Q: What does PBEsol give for Cl substituting for S in Pb2TeS in R-3m (1 in 7)?
A: The length of lattice vector a is 4.388 Å, the lattice parameter c is 21.31 Å, the mean distance between the dopant and its 6 nearest neighbours is 3.150 Å and the relative change in volume per atom is 1.097 %.

Task: estimate the r²SCAN result for a Cu_Zn center in Mg2ZnO3 in P-3m1, trigonal (1 in 6).
Answer: length of lattice vector a 3.482 Å, lattice parameter c 12.65 Å, mean distance between the dopant and its 5 nearest neighbours 2.051 Å and relative change in volume per atom -0.134 %

Task: estimate the PBEsol result for Ti3Al in P63/mmc, hexagonal.
Answer: length of lattice vector a 5.692 Å and lattice parameter c 4.599 Å
In experiments on Ti3Al (P63/mmc), a = 5.775, c = 4.638 Å (α2 (DO19)).

Q: What does PBE+D3(BJ) give for Te substituting for Br in HgBrI in P-4m2 (12.5% Te)?
A: The length of lattice vector a is 4.341 Å, the lattice parameter c is 11.63 Å, the mean distance between the dopant and its 2 nearest neighbours is 2.719 Å and the relative change in volume per atom is -0.079 %.

Task: estimate the rev-vdW-DF2 result for rhombohedral GeSe.
Answer: length of lattice vector a 3.962 Å, lattice parameter c 10.19 Å, theoretical density 5.452 g cm⁻³, mean nearest-neighbour distance 2.676 Å and mean interlayer distance 3.397 Å
In the lab, it shows c = 10.01 Å (powder XRD). In the lab, GeSe (Pnma) shows a density of 5.6 g/cm³.

Q: What does PBE+D3(BJ) give for Ta substituting for W in NbWSe2Te2 in P-6m2 (1 in 4)?
A: The length of lattice vector a is 3.467 Å, the lattice parameter c is 13.01 Å, the mean distance between the dopant and its 6 nearest neighbours is 2.773 Å and the relative change in volume per atom is 1.053 %.

Q: What does rev-vdW-DF2 give for MoSeTe in P63mc?
A: The length of lattice vector a is 3.418 Å and the lattice parameter c is 13.50 Å.

Task: estimate the PBEsol result for a Hg_Al center in Li2InAlSe4 in I-4, tetragonal (1 in 4).
Answer: length of lattice vector a 5.863 Å, lattice parameter c 11.53 Å, mean distance between the dopant and its 4 nearest neighbours 2.638 Å and relative change in volume per atom 1.152 %

Q: What does r²SCAN give for a Sn_Ga center in Ga2S2Te in I41md, tetragonal (1 in 12)?
A: The length of lattice vector a is 7.165 Å, the lattice parameter c is 10.35 Å, the mean distance between the dopant and its 4 nearest neighbours is 2.682 Å and the relative change in volume per atom is 2.109 %.

Task: estimate the PBEsol result for a Bi_Sn center in Sn2SiGeO8 in Immm, orthorhombic (12.5% Bi).
Answer: length of lattice vector a 6.046 Å, lattice constant b 6.413 Å, lattice parameter c 6.532 Å, mean distance between the dopant and its 6 nearest neighbours 2.153 Å and relative change in volume per atom 1.839 %

Task: estimate the PBEsol result for InBPAs in P3m1, trigonal.
Answer: length of lattice vector a 3.710 Å, lattice parameter c 6.386 Å, theoretical density 5.052 g cm⁻³, mean nearest-neighbour distance 2.148 Å and shortest interatomic distance d_min 1.953 Å

Task: estimate the PBEsol result for TiSb2 in I4/mcm, tetragonal.
Answer: length of lattice vector a 6.640 Å and lattice parameter c 5.710 Å
Measurements on it find a = 6.654, c = 5.806 Å (C16).

Q: What does PBE give for GaAlO3 in R-3, rhombohedral?
A: The length of lattice vector a is 4.922 Å, the lattice parameter c is 13.38 Å, the theoretical density is 5.135 g cm⁻³, the mean nearest-neighbour distance is 1.896 Å and the average distance from Al to its 6 nearest neighbors is 1.930 Å.

Q: What does PBE+D3(BJ) give for a Nb_Hf center (site 2 of 4) in Hf2SSeTe2 in P3m1, trigonal (1 in 12)?
A: The length of lattice vector a is 3.739 Å, the lattice parameter c is 25.19 Å, the mean distance between the dopant and its 6 nearest neighbours is 2.819 Å and the relative change in volume per atom is -1.171 %.

Task: estimate the PBEsol result for ZrMoN2 in P-6m2, hexagonal.
Answer: length of lattice vector a 2.939 Å, lattice parameter c 5.827 Å, theoretical density 8.197 g cm⁻³, mean nearest-neighbour distance 2.192 Å and shortest interatomic distance d_min 2.145 Å

Q: What does r²SCAN give for α-Ti3C2Si?
A: The length of lattice vector a is 3.067 Å and the lattice parameter c is 17.68 Å.
Experimentally, it has a = 3.065, c = 17.635 Å (diffraction).